Ag2TeS3 (Cc): calculated and measured properties

Volume. Calculations give 24.56 Å³/atom with SevenNet-0 (machine-learned potential), 23.87 Å³/atom with PET-MAD-S 1.6 (machine-learned potential), 23.66 Å³/atom with r2SCAN, 22.73 Å³/atom with HSEsol, 24.69 Å³/atom with PBE, 22.27 Å³/atom with rev-vdW-DF2, 24.3 Å³/atom with HSE06, 22.57 Å³/atom with r2SCAN+rVV10, 23.74 Å³/atom with r2SCANh, 21.85 Å³/atom with PBEsol and 22.15 Å³/atom with PET-OMAD-S (machine-learned potential). Experiment gives 22.90 Å³/atom (diffraction).